DFT results

MnFe2Ge, thin film exposing the (110) face, about 8 Å thick, with Ru for the outermost Fe / hybrid DFT (HSE06) / computed band gap 0.00 eV
Rh2Pd7 [P-31m] / optPBE-vdW / computed band gap 0.00 eV
CrAl4, thin film exposing the (101) face, about 12 Å thick ({215} on the underlying tetragonal axes), with Ga for the outermost Al / PBEsol+DMFT / computed band gap 0.00 eV
Li2PbF6 (11-20) [P-31m], 7.6 Å film / hybrid DFT (HSE06) / computed band gap 2.10 eV
LaY2Ni4Zn2 (010) [C2/m], 8.2 Å film / DFT-PBEsol / computed band gap 0.00 eV
Ba2MgF6, thin film exposing the (100) face, about 8 Å thick (on the ordered crystal's own axes) / HISS / computed band gap 8.54 eV
SrTiF6 (001) [Fm-3m], 12.8 Å film / hybrid DFT (HSE06) / computed band gap 6.86 eV
BaPdSbO6 (11-20) [P312], 5.3 Å film / hybrid DFT (HSE06) / computed band gap 0.00 eV
CoPTe (001) [P213], 11.5 Å film / DFT-PBEsol (remark: doubtful: the gap is so narrow that the bands may be crossed or inverted) / computed band gap 0.08 eV
Ru5Ir (10-10) [P-62m], 4.0 Å film / hybrid DFT (HSE06) / computed band gap 0.00 eV
PtTe2 [C2/m] / DFT (LDA) / computed band gap 0.00 eV [observed: PtTe2 (1T monolayer, P-3m1): band gap 0.51 eV (monolayer, film, scanning tunneling spectroscopy)]
Pd4Cu3InSn [Cm] / DFT (LDA) / computed band gap 0.00 eV
Rh3Cu [I4/mmm] / hybrid DFT (HSE06) / computed band gap 0.00 eV
CaSc4Pd5 [P4/mmm], (110) surface, 4.7 Å film / DFT (r2SCAN) / computed band gap 0.00 eV
TaPtAl (110) [F-43m], 19.1 Å film / HSE03 / computed band gap 0.00 eV
MnAg8Cu2 [C2/m] / PBEsol+DMFT / computed band gap 0.00 eV
Si2GeSn [Fmm2], (010) surface, 14.5 Å film, hydrogen-capped / DFT-PBEsol / computed band gap 0.27 eV
CaRu2S6 [P-31m] / DFT (LDA) / computed band gap 0.00 eV
AgCu2Al (001) [Pmmn], 14.0 Å film / GAM / computed band gap 0.00 eV
MgHfZn (100) [P4/nmm], 6.4 Å film / DFT (r2SCAN) / computed band gap 0.00 eV
In2Ga3AsSb4 (11-20) [R3m], 8.8 Å film / HSEsol / computed band gap 1.26 eV
Zr4AlC2Sb (11-20) [P-6m2], 6.7 Å film / hybrid DFT (HSE06) / computed band gap 0.00 eV
RhPt3 [R-3m] / HSE12s / computed band gap 0.00 eV
Hf2Zr3Se7Te3 [Cm], atomically thin sheet, 2 layers / HSE06+D3(BJ) / computed band gap 0.35 eV